Computed values

When unstrained SZn (16-layer polytype, P63mc) is measured, the volume is 19.78 Å³/atom (diffraction).
Q: What does PET-OMAD-S (machine-learned potential) give for SZn (P6_3mc, no. 186) (+0.8% biaxial strain parallel to (11-20))?
A: The volume per atom is 19 Å^3/atom.

Task: estimate the PET-MAD-S 1.6 (machine-learned potential) result for Ge3Ru4Si (R3, no. 146).
Answer: volume per atom 14 Å^3/atom